First-principles data

formula  space group  functional  remark  result  lab value
L11 NiCu  -  OFR2  the magnetic order is undecided  largest atomic moment 0.21 μB; magnetisation 0.00 T; size of the spin polarisation at Fermi level 0.00 %; lead of parallel spins over the best other order -1 meV per magnetic atom  -
MgTi3Ni4  R-3m  DFT-r2SCAN  the magnetic order is undecided  largest atomic moment 0.20 μB; magnetisation 0.00 T; size of the spin polarisation at Fermi level 0.00 %; lead of parallel spins over the best other order -1 meV per magnetic atom  -
infinite-layer SrFeO2  -  r2SCAN+U  -  largest atomic moment 3.38 μB; magnetisation 0.00 T; lead of parallel spins over the best other order -130 meV per magnetic atom  ordered moment 3.6 μB (for Fe, at 10 K, by neutron diffraction, on a powder)
Ti3Ag2  I4/mmm, #139  DFT-r2SCAN  -  largest atomic moment 1.17 μB; magnetisation 0.06 T; size of the spin polarisation at Fermi level 31 %; lead of parallel spins over the best other order -87 meV per magnetic atom  -
MnCo3Ga4  Cm, #8  DFT-r2SCAN  the magnetic order is undecided  largest atomic moment 3.39 μB; magnetisation 0.83 T; size of the spin polarisation at Fermi level 37 %  -
Li2NiO2F  C2/m  r2SCANh  -  largest atomic moment 0.88 μB; magnetisation 0.00 T; lead of parallel spins over the best other order -2 meV per magnetic atom  -
CaMn4Al8  I4/mmm, #139  DFT-r2SCAN  -  largest atomic moment 3.09 μB; magnetisation 0.00 T; size of the spin polarisation at Fermi level 0.00 %; lead of parallel spins over the best other order -18 meV per magnetic atom  -
Mg2Co2In  P4/mbm, #127  DFT-r2SCAN  -  largest atomic moment 1.51 μB; magnetisation 0.00 T  -
BaTi4Se8  R-3m, #166  r2SCAN+rVV10  the magnetic order is undecided  largest atomic moment 0.49 μB; magnetisation 0.06 T; size of the spin polarisation at Fermi level 80 %; lead of parallel spins over the best other order 0.0 meV per magnetic atom  -
U2OsC2  I4/mmm  DFT-r2SCAN  -  largest atomic moment 0.91 μB; magnetisation 0.00 T; size of the spin polarisation at Fermi level 0.00 %; lead of parallel spins over the best other order -18 meV per magnetic atom  -
BaCo2Si2O7  C2/c, #15  r2SCAN+U  -  largest atomic moment 2.56 μB; magnetisation 0.00 T; lead of parallel spins over the best other order -6 meV per magnetic atom  -
Ba8O7  Fm-3m, #225  optB86b-vdW  the magnetic order is undecided  largest atomic moment 0.04 μB; magnetisation 0.04 T; size of the spin polarisation at Fermi level 3 %  -
Gd3InN  Pm-3m, #221  DFT-r2SCAN  -  largest atomic moment 7.02 μB; magnetisation 2.20 T; size of the spin polarisation at Fermi level 55 %; lead of parallel spins over the best other order 14 meV per magnetic atom  -
GdCuO2  R-3m  DFT-r2SCAN  -  largest atomic moment 6.86 μB; magnetisation 0.00 T; lead of parallel spins over the best other order -4 meV per magnetic atom  -
VB2O4  P2_1/c, #14  r2SCAN+U  -  largest atomic moment 2.24 μB; magnetisation 0.00 T; lead of parallel spins over the best other order -11 meV per magnetic atom  -
Sr4V4O11  Cmmm, #65  DFT-r2SCAN  -  largest atomic moment 1.21 μB  -
double perovskite Ba2NiMoO6  -  r2SCAN+U  -  largest atomic moment 1.72 μB; magnetisation 0.00 T; lead of parallel spins over the best other order -14 meV per magnetic atom  ordered moment 2.04 μB (for Ni, neutron powder diffraction)
GeV4Se8  I-4m2, #119  DFT-r2SCAN  -  largest atomic moment 1.78 μB; magnetisation 0.32 T; size of the spin polarisation at Fermi level 84 %; lead of parallel spins over the best other order 44 meV per magnetic atom  -
Ca3Au  Pm-3m  DFT-r2SCAN  -  largest atomic moment 0.12 μB; magnetisation 0.00 T; size of the spin polarisation at Fermi level 0.00 %; lead of parallel spins over the best other order -17 meV per magnetic atom  -
YMn2O6  P-31m, #162  DFT-r2SCAN  -  largest atomic moment 2.30 μB; magnetisation 0.58 T; size of the spin polarisation at Fermi level 100 %; lead of parallel spins over the best other order 9 meV per magnetic atom  -
protactinium diantimonide (PaSb2)  P4/nmm, #129  r2SCAN+rVV10  the magnetic order is undecided  largest atomic moment 0.34 μB; magnetisation 0.00 T; size of the spin polarisation at Fermi level 0.00 %; lead of parallel spins over the best other order -1 meV per magnetic atom  -
Sm6RuO12  R-3  DFT-r2SCAN  4f moments left out; the magnetic order is undecided  largest atomic moment 1.10 μB; magnetisation 0.08 T; lead of parallel spins over the best other order 1 meV per magnetic atom  -
VSiO3  C2/c  DFT-r2SCAN  -  largest atomic moment 2.21 μB; magnetisation 0.00 T; lead of parallel spins over the best other order -195 meV per magnetic atom  -
TcAl2  Fddd, #70  DFT-r2SCAN  -  largest atomic moment 0.68 μB; magnetisation 0.21 T; size of the spin polarisation at Fermi level 19 %; lead of parallel spins over the best other order 28 meV per magnetic atom  -